{"compound": "Ge32OSe31", "space_group": "Pm-3m", "method": "DFT (r2SCAN)", "volume per atom [Å³ per atom]": 21.9}
{"compound": "InAsTe", "space_group": "Pnma", "method": "r²SCAN+rVV10", "volume per atom [Å³ per atom]": 30.4}
{"compound": "ReSbO6", "space_group": "Fm-3m", "method": "DFT (r2SCAN)", "volume per atom [Å³ per atom]": 13.6}
{"compound": "CsHg₂Br₅", "space_group": "P2₁/m", "system": "no spin", "lab value": "CsHg2Br5 (P21/m): volume 35.19 Å³/atom (diffraction)", "method": "r²SCAN+rVV10", "volume per atom [Å³ per atom]": 33.7}
{"compound": "Sc₂Pt₉Sb", "space_group": "P4/mmm", "method": "r²SCAN+rVV10", "volume per atom [Å³ per atom]": 15.8}
{"compound": "Ta2Ni3", "space_group": "P4/nmm", "method": "DFT (r2SCAN)", "volume per atom [Å³ per atom]": 13.4}
{"compound": "SrCaSi", "space_group": "Pnma", "lab value": "volume 30.63 Å³/atom (diffraction)", "method": "DFT (r2SCAN)", "volume per atom [Å³ per atom]": 30.2}
{"compound": "ScCrC₂", "space_group": "P6₃/mmc", "method": "r²SCAN+rVV10", "volume per atom [Å³ per atom]": 10.3}
{"compound": "Na₂GeSe₃", "space_group": "P2₁/c", "method": "r²SCAN+rVV10", "volume per atom [Å³ per atom]": 25.9}
{"compound": "Li₃LaP₂", "space_group": "P-3m1", "method": "DFT (r2SCAN)", "volume per atom [Å³ per atom]": 17.9}
{"compound": "MnPd₅", "space_group": "P-62m", "method": "DFT (r2SCAN)", "volume per atom [Å³ per atom]": 15.0}
{"compound": "BaAlIO₆", "space_group": "P312", "method": "hybrid DFT (HSE06)", "volume per atom [Å³ per atom]": 14.3}
{"compound": "SrPb₃O₄", "space_group": "P-62c", "method": "DFT (r2SCAN)", "volume per atom [Å³ per atom]": 19.7}
{"compound": "LaNi2P2", "space_group": "I4/mmm", "lab value": "volume 15.47 Å³/atom (diffraction)", "method": "DFT (r2SCAN)", "volume per atom [Å³ per atom]": 15.4}
{"compound": "Y₆MnBi₂", "space_group": "P-62m", "method": "DFT (r2SCAN)", "volume per atom [Å³ per atom]": 29.2}
{"compound": "ZrCuSiAs", "space_group": "P4/nmm", "method": "DFT (r2SCAN)", "volume per atom [Å³ per atom]": 16.2}
{"compound": "RbInH₂", "space_group": "Cmcm", "method": "r²SCAN+rVV10", "volume per atom [Å³ per atom]": 23.0}
{"compound": "K₂PdS₂", "space_group": "Immm", "method": "r²SCAN+rVV10", "volume per atom [Å³ per atom]": 23.6}
{"compound": "YCo₃Ni₂", "space_group": "P6/mmm", "method": "DFT (r2SCAN)", "volume per atom [Å³ per atom]": 13.6}
{"compound": "La₇ScInAl₇O₂₄", "space_group": "Cm", "system": "no spin", "method": "r²SCANh", "volume per atom [Å³ per atom]": 11.2}
{"compound": "Cu₂CdSiSe₄", "space_group": "I-42m", "method": "r²SCAN+rVV10", "volume per atom [Å³ per atom]": 22.1}
{"compound": "Cd₄ZnSe₅", "space_group": "R3m", "method": "hybrid DFT (HSE06)", "volume per atom [Å³ per atom]": 27.8}
{"compound": "Mg₂ZnTe₃", "space_group": "Cmc2₁", "method": "r²SCAN+rVV10", "volume per atom [Å³ per atom]": 31.6}
{"compound": "Y2Rh2Si", "space_group": "Immm", "method": "DFT (r2SCAN)", "volume per atom [Å³ per atom]": 19.5}